- Ti4NiSi in P4/mcc: DFT-r2SCAN largest local moment 0.46 Bohr magnetons, μ_0M_s 0.00 T, abs(P(EF)) 0.00 %, magnetic energy difference ΔE = E_other − EFM (lowest-energy other order) -9 meV per magnetic atom
- SrLa8Sc7O24 in P-1: DFT-HSE06 (remark: the magnetic order is undecided) largest local moment 0.36 Bohr magnetons, μ_0M_s 0.02 T
- Hg7Cd8TaSe8S8 in P1: r²SCAN+rVV10 (remark: the magnetic order is undecided) largest local moment 0.83 Bohr magnetons, μ_0M_s 0.00 T, abs(P(EF)) 0.00 %, magnetic energy difference ΔE = E_other − EFM (lowest-energy other order) -2 meV per magnetic atom
- orthorhombic nickel(II) arsenate: r²SCAN+U+rVV10 (remark: the magnetic order is undecided) largest local moment 1.71 Bohr magnetons, μ_0M_s 0.17 T, magnetic energy difference ΔE = E_other − EFM (lowest-energy other order) -5 meV per magnetic atom
- Ce5Si3 in P63/mcm: DFT-r2SCAN largest local moment 1.26 Bohr magnetons, μ_0M_s 0.42 T, abs(P(EF)) 80 %
- V16OSe15 in Fmm2: DFT-r2SCAN largest local moment 2.36 Bohr magnetons, μ_0M_s 0.00 T, magnetic energy difference ΔE = E_other − EFM (lowest-energy other order) -249 meV per magnetic atom
- Hg8Cd3MoTe12 in P1: r²SCAN+rVV10 largest local moment 2.48 Bohr magnetons, μ_0M_s 0.00 T, abs(P(EF)) 0.00 %, magnetic energy difference ΔE = E_other − EFM (lowest-energy other order) -13 meV per magnetic atom
- Cu6TaO8 in I422: DFT-r2SCAN largest local moment 0.46 Bohr magnetons, μ_0M_s 0.00 T, abs(P(EF)) 0.00 %, magnetic energy difference ΔE = E_other − EFM (lowest-energy other order) -35 meV per magnetic atom
- In24MoSi23O72 in C2: DFT-r2SCAN (remark: the magnetic order is undecided) largest local moment 1.00 Bohr magnetons, μ_0M_s 0.01 T
- Cd8Si8Sb15Te in C2: HSEsol (remark: the magnetic order is undecided) largest local moment 0.13 Bohr magnetons, μ_0M_s 0.01 T
- Y5Co5Ga in Cmcm: DFT-r2SCAN largest local moment 1.45 Bohr magnetons, μ_0M_s 0.00 T, abs(P(EF)) 0.00 %, magnetic energy difference ΔE = E_other − EFM (lowest-energy other order) -7 meV per magnetic atom
- Ca7Zr4NbO16 in Cm: DFT-r2SCAN (remark: the magnetic order is undecided) largest local moment 1.27 Bohr magnetons, μ_0M_s 0.00 T, magnetic energy difference ΔE = E_other − EFM (lowest-energy other order) -15 meV per magnetic atom
- Mn2Ga5 in P4/mbm: DFT-r2SCAN (remark: the magnetic order is undecided) largest local moment 2.87 Bohr magnetons, μ_0M_s 0.58 T, abs(P(EF)) 27 %, magnetic energy difference ΔE = E_other − EFM (lowest-energy other order) 1 meV per magnetic atom [expt.: ordered moment = 1.777 μB (for Mn, neutron diffraction), saturation moment per atom = 0.3871 μB (magnetisation measurement)]
- Sr7Cu8TiO16 in I4/mmm: r²SCAN+U (remark: the magnetic order is undecided) largest local moment 0.80 Bohr magnetons, μ_0M_s 0.03 T, abs(P(EF)) 1 %
- Be35ReO36 in P3m1: DFT-r2SCAN largest local moment 2.00 Bohr magnetons, μ_0M_s 0.11 T
- Mn5Ga in Cmmm: DFT-r2SCAN largest local moment 3.83 Bohr magnetons, μ_0M_s 0.00 T, abs(P(EF)) 0.00 %
- Ba6Nb5S17 in P1: DFT-r2SCAN largest local moment 0.20 Bohr magnetons, μ_0M_s 0.00 T, magnetic energy difference ΔE = E_other − EFM (lowest-energy other order) -6 meV per magnetic atom
- RbPd4S2 in Cmmm: DFT-r2SCAN (remark: the magnetic order is undecided) largest local moment 0.05 Bohr magnetons, μ_0M_s 0.02 T, abs(P(EF)) 8 %, magnetic energy difference ΔE = E_other − EFM (lowest-energy other order) 0.0 meV per magnetic atom
- GdMn3V4O12 in Im-3: DFT-r2SCAN (remark: the magnetic order is undecided) largest local moment 6.88 Bohr magnetons, μ_0M_s 0.74 T, abs(P(EF)) 100 %, magnetic energy difference ΔE = E_other − EFM (lowest-energy other order) -1 meV per magnetic atom
- Sc6Co16Si7 in Fm-3m: DFT-r2SCAN largest local moment 1.23 Bohr magnetons, μ_0M_s 0.00 T, abs(P(EF)) 0.00 %, magnetic energy difference ΔE = E_other − EFM (lowest-energy other order) -17 meV per magnetic atom
- ytterbium tetraboride in P4/mbm: r²SCAN+rVV10 (remark: the magnetic order is undecided) largest local moment 0.27 Bohr magnetons, μ_0M_s 0.00 T, abs(P(EF)) 0.00 %, magnetic energy difference ΔE = E_other − EFM (lowest-energy other order) -2 meV per magnetic atom
- Fe2GeO5 in P-1: DFT-HSE06 largest local moment 4.04 Bohr magnetons, μ_0M_s 0.00 T, magnetic energy difference ΔE = E_other − EFM (lowest-energy other order) -38 meV per magnetic atom
- oxyvanite (trivanadium pentoxide): DFT-r2SCAN largest local moment 1.43 Bohr magnetons, μ_0M_s 0.72 T, abs(P(EF)) 100 %, magnetic energy difference ΔE = E_other − EFM (lowest-energy other order) 31 meV per magnetic atom [expt.: V3O5 (P2/c): ordered moment = 1.28 μB (for V, 1.5 K, neutron powder diffraction)]
- Cr3CN in Cmcm: DFT-r2SCAN largest local moment 2.05 Bohr magnetons, μ_0M_s 0.00 T, abs(P(EF)) 0.00 %
- Hg7Cd24PtTe32 in P2: r²SCAN+rVV10 largest local moment 0.65 Bohr magnetons, μ_0M_s 0.00 T, magnetic energy difference ΔE = E_other − EFM (lowest-energy other order) -16 meV per magnetic atom
- CrTa3Se6 in P6322: DFT-r2SCAN largest local moment 3.19 Bohr magnetons, μ_0M_s 0.18 T, abs(P(EF)) 82 %, magnetic energy difference ΔE = E_other − EFM (lowest-energy other order) 28 meV per magnetic atom
- CaRuO4 in Cmcm: DFT-r2SCAN largest local moment 0.58 Bohr magnetons, μ_0M_s 0.00 T, abs(P(EF)) 0.00 %, magnetic energy difference ΔE = E_other − EFM (lowest-energy other order) -24 meV per magnetic atom
- MnRuP in Pnma: DFT-r2SCAN largest local moment 3.76 Bohr magnetons, μ_0M_s 0.00 T, abs(P(EF)) 0.00 %, magnetic energy difference ΔE = E_other − EFM (lowest-energy other order) -55 meV per magnetic atom
- Ag16Hg8Ge7IrS32 in P1: DFT-r2SCAN largest local moment 0.30 Bohr magnetons, μ_0M_s 0.00 T, magnetic energy difference ΔE = E_other − EFM (lowest-energy other order) -4 meV per magnetic atom
- Bi16AuSc15S48 in R3: DFT-r2SCAN largest local moment 0.52 Bohr magnetons, μ_0M_s 0.00 T, magnetic energy difference ΔE = E_other − EFM (lowest-energy other order) -1 meV per magnetic atom
- gadolinium chromite in Pnma: r²SCAN+U (remark: the magnetic order is undecided) largest local moment 6.85 Bohr magnetons, μ_0M_s 0.00 T, magnetic energy difference ΔE = E_other − EFM (lowest-energy other order) -25 meV per magnetic atom
- Cs3Fe2Cl9 in P-3m1: r²SCAN+U+rVV10 largest local moment 3.98 Bohr magnetons, μ_0M_s 0.00 T, magnetic energy difference ΔE = E_other − EFM (lowest-energy other order) -64 meV per magnetic atom [expt.: Cs3Fe2Cl9 (P63/mmc): ordered moment = 4.23 μB (for Fe, at 1.6 K, by neutron diffraction, on a powder)]